Computed values

Compound  Symmetry  Case  Method  Result  experiment
Pd4Be3Si  Im-3m  -  DFT-r2SCAN  elastic shear modulus 51 GPa; E 142 GPa  -
MgNb$_4$C$_2$  P6$_3$/mmc, No. 194  neutral C vacancy (VC)  DFT-r2SCAN  vacancy-induced Δμ$_{tot}$ 0.00 μ_B  -
Ba$_2$Ca$_2$Cu$_2$Ga$_2$O$_6$SeS  Pmma, No. 51  -  HSE06+D3  E$_{form}$ -2.18 eV per atom  -
CuReO4  P-1  -  r2SCAN+U+rVV10  ρ 6.68 g/cm^3; signed distance to the hull of all other phases (positive above) 33 meV per atom  CuReO4 (phase not stated): density 5.7 g/cm³
Ag$_7$CdMnIn$_7$Te$_{12}$Se$_4$  P1, No. 1  -  r2SCAN+rVV10  magnetic moment 0.00 μ_B/atom  -
PbZn(BO$_3$)$_2$  P2$_1$/c, No. 14  -  DFT-r2SCAN  incompressibility 145 GPa  -
PrClF$_2$  Pnma, No. 62  -  r2SCAN+rVV10  E$_{form}$ -3.89 eV per atom  -
Nd$_3$MnSi$_5$  P-62m, No. 189  -  DFT-r2SCAN  atomic volume 20.7 Å3/atom  -
Ag$_6$Re$_2$O$_8$TeSe  P2$_1$, No. 4  -  DFT-r2SCAN  E$_{form}$ -0.94 eV per atom  -
Na3PO3S  R3c  -  DFT-r2SCAN  elastic shear modulus 25 GPa; E 62 GPa  -
Ti$_4$Cu$_{15}$O  P-3, No. 147  no spin  DFT-r2SCAN  ρ 7.92 g/cm^3; E$_{coh}$ 4.24 eV per atom; electronic DOS g(E$_F$) 0.558 per eV per atom  -
Rb$_2$GeO$_3$  Cmc2$_1$, No. 36  -  DFT-r2SCAN  ρ 4.01 g/cm^3; E$_{coh}$ 4.19 eV per atom  -
SrHf(BO$_3$)$_2$  R-3, No. 148  -  r2SCAN+rVV10  calculated electronic band gap 5.85 eV  -
ordered GaSb$_{0.75}$As$_{0.25}$  P-43m, No. 215  -  r2SCAN+rVV10  ρ 5.55 g/cm^3; signed distance to the hull of all other phases (positive above) 24 meV per atom; E$_{coh}$ 3.19 eV per atom  -
ordered Hf$_{0.8}$Ti$_{0.2}$N (001)  I4/m, No. 87  -  DFT-r2SCAN  work function φ 2.20 eV  -
Au$_2$Ta$_{12}$N$_{11}$  P6$_3$/mmc, No. 194  rich: N  DFT-r2SCAN  E$_{surf}$ for the lowest-energy termination of the most easily formed face in the N-rich limit 0.67 J m-2; Φ (lowest-energy face, lowest-energy termination, N-rich limit) 4.95 eV  -
Zr$_3$C$_2$As$_2$  R-3m, No. 166  -  DFT-PBEsol  elastic shear modulus 113 GPa; E 277 GPa  -
ordered GeSe$_{0.875}$S$_{0.125}$  P-1, No. 2  -  DFT-HSE06  calculated electronic band gap 1.43 eV  -
BaSnN$_2$ (10-11)  R-3m, No. 166  -  DFT-r2SCAN  E$_{surf}$ 0.40 J m-2  -
Ba5BeB2N6  I4/mmm  (001) surface  r2SCAN+rVV10  E$_{surf}$ 0.77 J m-2  -
Zn2GeO4  R-3  -  the study of doping limits (r2SCAN, against HSE06's band edges)  p-type Fermi-level pinning energy above the valence-band maximum 1.38 eV; n-type Fermi-level pinning position below the conduction band edge -0.84 eV  -
Mg$_2$C$_3$  Pnnm, No. 58  -  r2SCAN+rVV10  incompressibility 98 GPa  Mg2C3 (C2/m): bulk modulus 103 GPa (powder, X-ray diffraction in a diamond anvil cell)
ZnBeSe$_2$  Pca2$_1$, No. 29  -  DFT-r2SCAN  atomic volume 19.8 Å3/atom  -
Tl2GeO3  Pnma  -  DFT-r2SCAN  incompressibility 19 GPa  -